r2SCAN+rVV10 predicts that BiY4Se3 in Pm-3m, no. 221 has a volume of 25.7 Å³ per atom.
r2SCAN meta-GGA gives Pt4Li3Ge in Im-3m, no. 229 a volume of 13.0 Å³ per atom.
r2SCAN+rVV10 predicts that SnAg3 in I4/mmm, no. 139 has a volume of 18.5 Å³ per atom. Measurements on SnAg3 (Pmmn) find a volume of 18.49 Å³/atom (diffraction).
r2SCAN meta-GGA predicts that SnVZr in I4/mmm, no. 139 has a volume of 20.2 Å³ per atom.
r2SCAN+rVV10 gives TlS in P63/mmc, no. 194 a volume of 27.9 Å³ per atom. In experiments on TlS (I4/mcm), the volume is 25.76 Å³/atom (diffraction).
r2SCAN+U gives Ti3O5 in C2/m, no. 12 a volume of 11.2 Å³ per atom. Experiment gives Ti3O5 (Cmcm) a volume of 10.77 Å³/atom (diffraction).
HSE06 hybrid DFT predicts that ThHf3Zr4O16 in I-4m2 has a volume of 11.6 Å³ per atom.
r2SCAN+rVV10 predicts that SO2 in Aea2 has a volume of 16.9 Å³ per atom. In the lab, it shows a volume of 18.45 Å³/atom (143 K, diffraction).
r2SCAN+rVV10 gives YLi2NaP2 in P-3m1, no. 164 a volume of 17.4 Å³ per atom.
r2SCAN meta-GGA predicts that SnIn2Te3 in Immm, no. 71 has a volume of 31.0 Å³ per atom.
r2SCAN+U gives Gd2CuMnO6 in P21/c a volume of 11.3 Å³ per atom.
r2SCAN+rVV10 predicts that MgAs2Te2Se2 in R-3m, no. 166 has a volume of 25.2 Å³ per atom.
r2SCAN meta-GGA gives NbHgAg3O4 in P1, no. 1 a volume of 16.2 Å³ per atom.
r2SCAN meta-GGA predicts that Ga5PtCo3 in R3m, no. 160 has a volume of 13.5 Å³ per atom.
r2SCAN meta-GGA gives Na2MgSc4Si8O24 in C2/m a volume of 12.1 Å³ per atom.
r2SCAN meta-GGA gives TiZr3N4 in C2/m, no. 12 a volume of 11.5 Å³ per atom.
r2SCAN meta-GGA gives WRuP in Pnma a volume of 13.4 Å³ per atom.
r2SCAN+rVV10 predicts that Mg3H4O in P3m1, no. 156 has a volume of 10.5 Å³ per atom.
r2SCAN meta-GGA gives Zn4Cd2Ba in I4/mmm, no. 139 a volume of 20.7 Å³ per atom.
HSE06 hybrid DFT predicts that BaLa2Se4 in I-42d has a volume of 28.5 Å³ per atom.
r2SCAN+rVV10 predicts that Be13Zn3Cd4Te20 in P-4m2, no. 115 has a volume of 25.5 Å³ per atom.
r2SCAN meta-GGA predicts that Al2TcHf3 in P-3m1, no. 164 has a volume of 18.0 Å³ per atom.
r2SCAN meta-GGA gives Ti4FeSb2 in I4/mcm a volume of 18.6 Å³ per atom.
vdW-DF-cx predicts that Pd5GeSb in P4/mmm, no. 123 has a volume of 16.0 Å³ per atom.